DFT results

[DD-r2SCANH with spin-orbit coupling] LiBiP2O7 in P1: calculated band gap = 6.58 eV
[r2SCAN] K2HfF6 in P-62m: calculated band gap = 7.89 eV
[r2SCAN] Na2HgHfF8 in I-4: calculated band gap = 4.17 eV
[HSEsol] NaMgAs in Pnma: calculated band gap = 1.80 eV
[r2SCAN] TlAgTe in Pnma: calculated band gap = 0.88 eV
[r2SCAN] Sr2AsF in Pnma: calculated band gap = 1.07 eV
[r2SCAN+rVV10] B8Se12S3I6 in P-6c2: calculated band gap = 1.34 eV
[r2SCAN] Na2Bi2MnTe5 in P2/m: calculated band gap = 0.42 eV
[HSE06] CsCdScS3 in R3m: calculated band gap = 2.83 eV
[r2SCAN] NbB2 in P63/mmc: calculated band gap = 0.00 eV; vs lab value: NbB2 (P6/mmm): band gap 0 eV (a metal, no gap)
[r2SCAN] LaNi5 in F-43m: calculated band gap = 0.00 eV; vs lab value: LaNi5 (P6/mmm): band gap 0 eV (a metal, no gap)
[HSE06] Mg4SnTe2 in P3m1: calculated band gap = 1.11 eV
[r2SCANh] LaLu3O6 in R-3: calculated band gap = 5.33 eV
[HSE06 with spin-orbit coupling] PbThO3 in Pm-3m: calculated band gap = 0.98 eV
[r2SCAN] MgRu2Ge in Fm-3m: calculated band gap = 0.00 eV
[r2SCAN+U] Ni6MnO7 in R-3m: calculated band gap = 2.91 eV
[HSE06] TlLu(SeO3)2 in P-3m1: calculated band gap = 4.68 eV
[DD-RSH-CAM with spin-orbit coupling] Tl2HgGeSe4 in I-42m: calculated band gap = 1.04 eV; vs lab value: band gap 1.28 eV (tetragonal I-42m, 300 K, optical absorption)
[HSE06] KLi2Bi in Fm-3m: calculated band gap = 1.22 eV
[DD-r2SCANH with spin-orbit coupling] Y(OH)F2·H2O in Pbcm: calculated band gap = 10.19 eV
[HSE06] foordite (SnNb2O6): calculated band gap = 2.50 eV; vs lab value: optical gap 2.3 eV (powder, diffuse reflectance)
[an optimally tuned hybrid with spin-orbit coupling] TlLuS2 in R-3m: calculated band gap = 1.86 eV
[HSE06] Li3Ru4O9 in C2/m: calculated band gap = 0.00 eV
[GW (G0W0@r2SCAN)] Rb2NbOBr5 in I4mm: calculated band gap = 3.68 eV